Computed values

MoS2Se2W (space group P-6m2) | PBE | computed direct gap Eg,dir: 1.142 eV; vs experiment: MoS2Se2W (alloy, P63/mmc): optical gap 1.74 eV (nanostructure, UV-Vis absorbance)
AlN3Sc2 (space group I-4m2) | PBEsol | computed direct gap Eg,dir: 2.338 eV
zinc-blende CSn (space group F-43m) | LDA+SOC | computed direct gap Eg,dir: 0.941 eV
CdF2 (space group P42/mnm) | PBE0@PBE | computed direct gap Eg,dir: 5.653 eV; vs experiment: CdF2 (Fm-3m): smallest direct gap 8.4 eV